DFT results

We ran PBEsol on Co3NiSiGe (Pmn21) and found that its density of states within about 0.4 eV of the Fermi energy is 0.876 states/eV per atom, its spin polarization near the Fermi level is -22.41 % and its maximum local spin moment is 0.595 Bohr magnetons. When Rh₃GeBi₂ (100) (Cmc2₁) (11.6-Å-thick slab) is calculated with r²SCAN+SOC, the density of states within about 0.2 eV of the Fermi energy is 0.631 states/eV per atom. We ran LDA on a 2D sheet of CuC₄NH₃I (P-1) (2-layer) and found that its ionisation energy is 4.51 eV. We ran LDA on an In atom occupying an Al lattice site in AlSc₂ (P6₃/mmc) (25% In-doped) and found that its density of states within about 0.4 eV of the Fermi energy is 1.178 states/eV per atom. We ran PBEsol on NiCo₅Rh (11-20) (R3m) (6.3-Å-thick slab) and found that its mean nearest-neighbour distance is 2.361 Å, its slab thickness between the outermost nuclei is 5.185 Å and its minimum atomic pair distance r_min is 2.311 Å. When Nb₃AsP₂ (Fdd2) is calculated with r2SCAN, the mean atomic volume is 16.5 Å3/atom. We ran r2SCAN on a neutral Pt-on-As antisite in GaPt₅As (P4/mmm) (28 atoms per supercell) and found that its density of states within about 0.4 eV of the Fermi energy is 0.483 states/eV per atom. We ran r²SCAN+D3(BJ) on Ga₂Te₅ (I4/m) and found that its electron effective mass is 0.19 m0. We ran rVV10 on a Cl atom occupying a S lattice site (3-fold site) in Sb₂S₂Se (C2/m) (1 out of 12) and found that its calculated largest energy gap near the Fermi level is 0.556 eV and its calculated HOMO-LUMO energy gap ΔEHL is 0.000 eV. When Sb2S2Se (alloy, Pnma) is measured, the band gap is 1.42 eV (film, optical transmission). When a Cl atom occupying a S lattice site (2-fold site) in FeRbS₂ (C2/m) (1 out of 20) is calculated with MS-B86bl, the calculated largest energy gap near the Fermi level is 0.637 eV and the calculated HOMO-LUMO energy gap ΔEHL is 0.399 eV. When ZnSc₂Mg (P4mm) is calculated with HSEsol, the density of states within about 0.2 eV of the Fermi energy is 0.619 states/eV per atom and the mean magnitude of the group velocity on the Fermi surface is 4.544 10⁵ m/s. We ran OFR2 on Cr₄LuLa₃C₂Si₄ (Amm2) and found that its density of states within about 0.4 eV of the Fermi energy is 0.790 states/eV per atom. When YLaPS (11-20) (R3m) (4.0-Å-thick slab) is calculated with HSEsol+SOC, the WF is 2.45 eV. We ran PBEsol on the (10-11) surface of Na2ThAs2 (P-3m1) (6.9 Å film) and found that its surface formation energy is 1.18 J m-2. When VKS₂O₈ (R-3) is calculated with PBEsol, the calculated largest energy gap near the Fermi level is 2.352 eV and the calculated HOMO-LUMO energy gap ΔEHL is 0.149 eV. We ran r²SCAN+D4 on Rb₅KBr₆ (Cm) and found that its electron effective mass is 0.39 m0. We ran SevenNet-0 (machine-learned potential) on B substituting for Si (site 10 of 10) in Sn2Si5 (P1) (1 in 20) and found that its substitutional energy is 0.70 eV. When the (110) surface of K2PuCl6 (C2/m) (11.7 Å film) is calculated with LDA+U (remark: doubtful: the cells may differ in a second way, such as a distortion that only some of them made, so their differences needn't come from the stated change), the ionisation energy is 7.69 eV. We ran PBEsol on a neutral Nb vacancy in NbV5Mo2 (I4/mmm) (32-atom cell, from the pure elements) and found that its E_form is 2.91 eV. When VY₂PO₈ (I-4m2) is calculated with r²SCAN+D3(BJ)-ATM, the calculated largest energy gap near the Fermi level is 3.446 eV and the calculated HOMO-LUMO energy gap ΔEHL is 3.446 eV. We ran r²SCAN+rVV10 on a neutral Se vacancy defect (next to 2 Co and 2 Ti) in Co₂TiSe₃ (P2₁/m) (24 atoms per supercell) and found that its density of states within about 0.4 eV of the Fermi energy is 0.424 states/eV per atom, its spin polarization near the Fermi level is -60.43 %, its total magnetic moment per cell is 13.18 Bohr magnetons and its maximum local spin moment is 1.908 Bohr magnetons. We ran LDA on Sb substituting for As (site 4 of 4) in Al2PAs (P1) (1 in 8) and found that its calculated largest energy gap near the Fermi level is 1.211 eV and its calculated HOMO-LUMO energy gap ΔEHL is 1.211 eV. We ran LDA on MoTiZr₂C₄ (R3m) and found that its density of states within about 0.4 eV of the Fermi energy is 0.302 states/eV per atom. We ran r2SCAN on a neutral F vacancy defect in CoF₂ (Pa-3) (24 atoms per supercell) (remark: not the ground state) and found that its average outward movement of the atoms coordinating the defect site is 0.053 Å and its maximum change in position of a host atom is 0.405 Å. When MoAs₂ (110) (C2/m) (9.1-Å-thick slab) is calculated with r²SCAN+SOC (remark: doubtful: it includes the strain energy of another functional's geometry), the surface formation energy is 1.12 J m-2. We ran r2SCAN on a neutral Te vacancy defect (next to 4 Hg) in Hg₃CdS₂Te₂ (Amm2) (32-atom supercell, elemental reference states) and found that its E_form is 1.37 eV. We ran LDA on a 2D sheet of BiSbTe₃ (Pmn2₁) (2-layer) and found that its ionisation energy is 4.88 eV. When a neutral Cu vacancy defect (next to 5 Co and 7 Cu) in Cu₅Co₆Ru (Pm) (48-atom supercell, elemental reference states) is calculated with BEEF-vdW (remark: doubtful: it includes the strain energy of another functional's geometry), the E_form is 1.14 eV. We ran HSE06 on the (101) surface of AuPb3 (I-42m) (8.0 Å film) (remark: doubtful: it includes the strain energy of another functional's geometry) and found that its surface formation energy is 0.39 J m-2. We ran v2-sregTM on a slab model of the (110) surface of SnBeSb₂ (~11 Å thick, indexed on the ordered crystal's axes, outermost Sb replaced by P) and found that its ionisation energy is 4.86 eV. When Se substituting for S in K2MoO3S (P-1) (1 in 4) is calculated with AM05, the calculated largest energy gap near the Fermi level is 2.815 eV and the calculated HOMO-LUMO energy gap ΔEHL is 2.815 eV. We ran r²SCAN+D3(BJ) on Hf9Se2S16 (C2/m) (middle pair) and found that its calculated largest energy gap near the Fermi level is 1.331 eV and its calculated HOMO-LUMO energy gap ΔEHL is 1.331 eV.